With r2SCAN+SOC, we obtain for trigonal SrRuTeO₆ [P312] a largest spin moment on one atom of 1.522 μB and a largest orbital moment on one atom, in size of 0.030 μB.
With DD-r2SCANH, we obtain for tetragonal RbNa₂MnO₄ [I-4] (using the RbNa₂ReO₄ cell parameters) a largest spin moment on one atom of 1.939 μB.
Calculations on rhombohedral SrNiSb₂O₆ [R3] with PBEsol yield a largest spin moment on one atom of 1.524 μB.
Calculations on C4H12Br4FeAs [F-43m] (+4.5% shear strain between [001] and [110]) with revPBE0 yield a largest spin moment on one atom of 3.959 μB.
With HSE06, we obtain for trigonal Cs₂NaMnH₆ [P-3m1] (120° spiral spin structure) a largest spin moment on one atom of 2.146 μB and an energy relative to the parallel start of 0.105 meV per Mn atom.
With HSE06, we obtain for tetragonal MnPb₄S₂Te₃ [I4mm] a largest spin moment on one atom of 4.532 μB.
With PBEsol, we obtain for tetragonal SrCrO₂ [P4/mmm] (under biaxial strain of +2% in the (100) plane, other dimensions fixed) a largest spin moment on one atom of 2.905 μB, an energy relative to the unstrained cell of 7.963 meV/atom and a mean in-plane stress, positive in tension of 4.970 GPa.
Calculations on hexagonal gallium iron oxide [P6₃/mmc] (+−+− spin arrangement) with HSE06 yield a largest spin moment on one atom of 4.257 μB and an energy relative to the parallel start of -0.297 meV per Fe atom. As measured, FeGaO3 (Pc2_1n, Pna21) has an ordered moment of 4.5 μB (for Fe, Fe2 site).
With SCAN+rVV10, we obtain for trigonal CaMgCo₂Si₂ [P-3m1] (at a pressure of 9 GPa) a largest spin moment on one atom of 0.588 μB.
With PBEsol, we obtain for tetragonal YUO₄ [P4/mmm] a largest spin moment on one atom of 1.068 μB.
With SCAN+rVV10, we obtain for cubic RbFeCl₃ [Pm-3m] (-1.5% [001] uniaxial strain) a largest spin moment on one atom of 3.488 μB. Measurements on unstrained RbFeCl3 (P63/mmc) find an ordered moment of 2 μB (for Fe, 1.6 K, neutron powder diffraction).
Calculations on cubic KRbU₂O₆ [Fm-3m] (+2% [111] uniaxial strain) with HSE06 yield a largest spin moment on one atom of 0.876 μB.
Calculations on rhombohedral CaFeSb₂O₆ [R3] with r²SCAN (remark: doubtful: the cell isn't fully relaxed) yield a largest spin moment on one atom of 3.728 μB.
With r²SCAN, we obtain for ReO3-type ferric fluoride [Pm-3m] (two-up, two-down spin sequence) a largest spin moment on one atom of 4.066 μB and an energy relative to the parallel start of -42.30 meV per Fe atom. In the lab, FeF3 (pyrochlore, Fd-3m) shows an ordered moment of 3.32 μB (for Fe, neutron diffraction).
With MS-PBEl, we obtain for Ba2Fe2O5 [P4/mmm] (spins up-up-down-down) a largest spin moment on one atom of 3.604 μB. Measurements on BaFeO2.5 (monoclinic vacancy-ordered perovskite, P21/c) find an ordered moment of 3.8 μB (for Fe, 300 K, neutron powder diffraction).
Calculations on monoclinic C₈H₅NiS₅ [P2₁] with r2SCAN+rVV10 yield a largest spin moment on one atom of 0.449 μB.
Calculations on K2MnSe2 [Ibam] with HSE06 (remark: not the ground state) yield a largest spin moment on one atom of 4.531 μB.
Calculations on monoclinic sodium nickel dioxide (biaxially strained by -0.75% in the (001) plane) with r²SCAN yield a largest spin moment on one atom of 0.841 μB, an energy relative to the unstrained cell of 1.181 meV/atom and a mean in-plane stress, positive in tension of -2.464 GPa. Experimentally, unstrained NaNiO2 (monoclinic Jahn-Teller distorted layered structure, C2/m) has an ordered moment of 1 μB (powder, for Ni, neutron diffraction).
With r²SCAN, we obtain for Ba3Sr2V5O14 [P1] a largest spin moment on one atom of 2.030 μB.
Calculations on trigonal Rb₂CuNiCl₆ [P-3m1] (biaxially strained by -1% in the (0001) plane) with HSE06 yield a largest spin moment on one atom of 1.645 μB.
With HSE06, we obtain for monoclinic Ba₂MnB₂O₆ [C2/m] (ferromagnetic (001) planes stacked antiferromagnetically) a largest spin moment on one atom of 4.599 μB.
Calculations on trigonal KMnVF₆ [P312] (biaxially strained by -2% in the (0001) plane) with HLE16 yield a largest spin moment on one atom of 4.729 μB.
With PBEsol, we obtain for SrCrF6 [R-3m] a largest spin moment on one atom of 1.603 μB.
Calculations on Ca2RhZnO6 [C2/m] (at 5 GPa) with r²SCAN yield a largest spin moment on one atom of 1.478 μB.
With HSE06, we obtain for cubic CuCr₄AlSe₈ [F-43m] (uniaxially strained by +2% along [110], zero transverse strain) a largest spin moment on one atom of 3.212 μB.
With PBEsol, we obtain for VTe [Cmcm] a largest spin moment on one atom of 1.941 μB.
Calculations on Fe5CoPd4 [Cmmm] with PBEsol yield a largest spin moment on one atom of 2.939 μB.
Calculations on trigonal Zr₃CrSe₈ [P-3m1] with HSE06 yield a largest spin moment on one atom of 3.088 μB.
With HISS, we obtain for rhombohedral CrCoF₆ [R-3] a largest spin moment on one atom of 2.724 μB.
With HSEsol, we obtain for triclinic C₁₀H₂₂MnN₄O₁₆P₄ [P-1] (at a pressure of 2.5 GPa) a largest spin moment on one atom of 4.394 μB.
With r2SCAN+rVV10, we obtain for monoclinic OsS₂Cl₁₂ [C2/m] a largest spin moment on one atom of 1.531 μB.
Calculations on rhombohedral Ba₂LaRuO₆ [R-3] (+1.6% [1-100] uniaxial strain) with vdW-DF2 yield a largest spin moment on one atom of 1.907 μB. When unstrained Ba2LaRuO6 (P-1) is measured, the ordered moment is 1.96 μB (powder, for Ru, neutron diffraction).